DFT results

compound, space group, system, theory, result, experimental value
SnSe3, P21/m, -, optB86b-vdW, volume 28 Å³ per atom, -
half-Heusler YPtSb, -, -, r2SCAN, relative energy of the ZrBeSi-type structure 166 meV atom⁻¹, -
wolframite-type MgWO4, P2/c, -, r²SCAN+rVV10, K_0 155 GPa, "bulk modulus 160 GPa (wolframite, powder, high-pressure x-ray diffraction)"
MgAl2Se2S2, R-3m, -, r²SCAN+rVV10, D_calc 3.18 g/cm³; energy relative to competing phases 2 meV atom⁻¹; cohesive energy per atom 4.26 eV per atom, -
BaYTl2, Amm2, no spin, r2SCAN, formation energy per atom -0.4 eV per atom, -
CaBe2As2, P-3m1, -, AFQMC on cohesion (against r²SCAN), AFQMC correction to the cohesive energy -0.15 eV per atom, -
gillardite (Cu3Ni(OH)6Cl2), -, -, r²SCAN+U+rVV10, formation energy per atom -1.0 eV per atom, -
O1-NiO2, P-3m1, -, G0W0 with the Bethe-Salpeter equation (from r²SCAN), G0W0-BSE energy of the first direct exciton 1.90 eV; theoretical exciton binding energy included in the optical gap 0.22 eV, -